At the PBE level, the neutral point defect Fe(Pt) in fct FePt (Fe-rich chemical potentials, 32 atoms per supercell, biaxial ε∥ = +1.6% in (001)) shows a formation energy E_f of 0.40 eV.
At the r2SCAN level, the (10-10) face of Br5Mg4P (space group P-62m) (6.8 Å thin film) shows an ionization potential (IP) of 5.95 eV.
At the r²SCAN+rVV10 level, the (11-20) surface of MgRuN2 (space group R3m) (4.9 Å film) shows a density of states N(E) averaged over approximately EF ± 0.2 eV of 0.783 states/eV per atom.
At the PET-MAD-S 1.6 (machine-learned potential) level, CdHgSSe (space group P3m1) shows a heat of formation of -0.52 eV per atom.
At the mBJ level, the neutral point defect H(i) in AlGa2InO6 (space group P1) (supercell of 30 atoms) shows a calculated width of the largest electronic gap close to EF of 3.619 eV and a calculated electronic gap between occupied and empty levels of 0.000 eV.
At the PBEsol level, the (010) face of Co4Rh (space group Immm) (3.5 Å thin film) shows a γ_surf of 2.72 J/m2.
At the r2SCAN level, the (111) face of Ga3Ti (space group Pm-3m) (4.5 Å thin film) shows a mean nearest-neighbour distance of 2.682 Å, a vertical distance between the film's topmost and bottommost nuclei of 2.659 Å and a smallest interatomic separation of 2.664 Å.
According to PBE, Co5NiCu2 (space group P2/m) has a net magnetic moment μ of 1.05 μB per atom.
At the optB88-vdW level, N substituting for O (site 1 of 3) in CrO3 (space group Ama2) (4.17% N) shows a total magnetization of the cell of 1 μB and a maximum local spin moment of 0.685 μB.
According to MACE-MPA-0 (machine-learned potential), the neutral point defect Al(In) in AlInSe4Zn (space group I-4) (supercell size: 35 atoms, reference: pure elements) has a formation energy E_f of -0.78 eV.
According to PBEsol, the (11-20) face of 3R-CuO2Y (7.0 Å thin film) has a mean nearest-neighbour distance of 1.887 Å, a vertical distance between the film's topmost and bottommost nuclei of 5.129 Å and a smallest interatomic separation of 1.791 Å.
As measured, AlSb (F-43m) has a smallest direct gap of 2.22 eV. At the PBE level, cubic AlSb shows a calculated smallest direct gap of 1.471 eV.
At the SevenNet-0 (machine-learned potential) level, the (111) surface of fluorite-type CoSi2 (space group Fm-3m) (9.3 Å film) shows a γ_surf of 0.90 J/m2.
At the PBE level, the (0001) face of C40 NbSi2 (space group P6_222) (8.8 Å thin film) shows a mean nearest-neighbour distance of 2.580 Å, a vertical distance between the film's topmost and bottommost nuclei of 6.647 Å and a smallest interatomic separation of 2.556 Å.
At the HSE06@PBE level, a two-dimensional crystal of MoS2Te2W shows a calculated VBM–CBM gap of 1.60 eV.
According to rev-vdW-DF2, a neutral Ge-on-Te antisite (3-fold site) in GeBi2Te4 (space group R-3m) (28-atom cell, from the pure elements) has a formation energy E_f of 1.54 eV.
At the PBE level, C substituting for N in wurtzite AlN (space group P63mc) (1 in 18) shows a total magnetization of the cell of 0.998 μB and a maximum local spin moment of 0.277 μB.
At the r2SCAN level, the point defect Ga(Sn) in zincblende CSn (substitution level 1/16) shows a substitution energy E_sub of 0.11 eV.
At the PBE level, the neutral point defect Ga(i) in CoGa5Ti (space group P4/mmm) (supercell of 28 atoms) shows a density of states N(E) averaged over approximately EF ± 0.4 eV of 0.520 states/eV per atom.
At the LDA level, the (010) face of BiGe2SbTe5 (space group Cm) (9.1 Å thin film) shows an electron work function of 4.81 eV.
According to r2SCAN, the point defect Cd(In) in InMg5 (space group P-62m) (substitution level 1/6) (remark: doubtful) has a density of states N(E) averaged over approximately EF ± 0.4 eV of 0.343 states/eV per atom.
At the MACE-MPA-0 (machine-learned potential) level, the (001) surface of CoPdGe2 (space group P21) (9.7 Å film) shows a γ_surf of 0.85 J/m2.
According to PBE, IrMo6Ni (space group Pm-3) has an a of 4.939 Å, a calculated density of 11.39 g/cc, a mean nearest-neighbour distance of 2.524 Å and an average distance between Ir and its 12 nearest neighbours of 2.767 Å.
Measurements on Ge (diamond cubic, Fd-3m) find a vacancy formation energy of 2 eV (approximate, charged vacancies, quenching). According to PBE, a neutral Ge vacancy in Ge (space group I41/amd) (under +1% of biaxial strain in the (001) plane, 32-atom cell, from the pure elements) (remark: doubtful: it includes the strain energy of another functional's geometry) has a formation energy E_f of 2.10 eV.
At the PBEsol level, the (11-20) face of AuPd (space group R-3m) (10.1 Å thin film) (remark: doubtful: it includes the strain energy of another functional's geometry) shows a γ_surf of 1.59 J/m2.
At the PBE level, the point defect As(Si) (site 1 of 8) in PtSi8Ti7 (space group Pm) (substitution level 1/16) shows an a of 6.503 Å, a cell parameter along the b axis of 3.691 Å, a c of 10.03 Å, a doped-site bond distance d_avg, averaged over the 9 nearest neighbours of 2.660 Å and a relative change in mean atomic volume of 0.985 %.
At the PET-OMat-S (machine-learned potential) level, Cd4Hg2SSe5 (space group P3m1) shows a θD from elastic constants of 173.3 K.
According to PBE+D3, a neutral In vacancy in beta-InSe (space group P63/mmc) (32-atom cell) has a calculated electronic gap between occupied and empty levels of 0.000 eV.
At the PBEsol level, the (100) surface of Y2O2Te (space group I4/mmm) (5.8 Å film) shows an electron work function of 3.38 eV.
At the PET-OMat-S (machine-learned potential) level, C14 Mn2Zr (space group P6_3/mmc) shows a volume of 14.4 Å^3/atom.
At the PBE level, the point defect Cl(O) (next to 4 Be) in Be3CuO4 (space group Amm2) (substitution level 1/16) (remark: doubtful) shows a density of states N(E) averaged over approximately EF ± 0.4 eV of 0.223 states/eV per atom and a spin polarization ratio near the Fermi energy of -53.65 %.
At the HSE06@PBE level, a two-dimensional crystal of HfSSe (space group C2/m) (1L) shows a calculated VBM–CBM gap of 1.52 eV.